DFT results

When TiTa2Ru3 in P4/mmm is calculated with PET-OMat-S (machine-learned potential), the bulk modulus K is 233 GPa.
When a (001) slab of WMo₂Si₆ in C222 (13.2 Å thin film) is calculated with GGA-PBE, the γ_surf is 1.9 J/m².
When a (110) slab of Fe₃MnPtNi in P4mm (7.2 Å thin film) is calculated with GGA-PBEsol (remark: doubtful), the density of electronic states g(E) within roughly 0.2 eV on either side of the Fermi level is 1.323 states/eV per atom, the near-EF spin polarization is -25.97 % and the largest single-site spin moment (m_max) is 2.999 μ_B.
We ran DFT-LDA on a (110) slab of MgIn in P4/mmm (13.9 Å thin film) and found that its density of electronic states g(E) within roughly 0.2 eV on either side of the Fermi level is 0.451 states/eV per atom.
When LaPtGe in I4₁md is calculated with WC (remark: doubtful: it includes the strain energy of another functional's geometry), the enthalpy of formation is -1.1 eV/atom.
When ordered BeAl₁.₅Ga₀.₅O₄ in Pm is calculated with MACE-MPA-0 (machine-learned potential), the enthalpy of formation is -2.9 eV/atom.
When N substituting for O (N_O) (site 4 of 4) in ordered Hf₀.₅Zr₀.₅O₂ in Pc (sublattice concentration 1/16) is calculated with GGA-PBEsol, the lattice parameter a is 5.128 Å, the lattice parameter b is 5.196 Å, the unit cell dimension c is 5.256 Å, the mean dopant–neighbour distance over the 3 closest atoms is 2.125 Å and the volumetric strain based on volume per atom is 0.359 %.
We ran DFT-LDA on a neutral Si vacancy (site 4 of 7) in GeSi7 in R3m (32-atom cell) and found that its average outward breathing displacement of the defect's nearest neighbours is -0.139 Å and its largest displacement magnitude among host-lattice atoms is 0.394 Å.
We ran GGA-PBE on the (010) surface of ZrTiSi4 in Amm2 (5.4 Å film) and found that its work function φ is 4.4 eV.
When a neutral N vacancy defect (Vac_N) in NbMoN₂ in P-6m2 (48 atoms per supercell) is calculated with r2SCAN meta-GGA, the average outward breathing displacement of the defect's nearest neighbours is -0.058 Å and the largest displacement magnitude among host-lattice atoms is 0.068 Å.
When Cu₂CoO₃ in Pmmn is calculated with GGA-PBE (remark: not the ground state), the atomic volume is 11 A^3/atom. Experimentally, it has a volume of 9.98 Å³/atom (diffraction).
We ran GGA-PBEsol on a (001) film of CoCu2 (about 11 Å thick, with Ni for the outermost Cu) and found that its work function φ is 4.8 eV.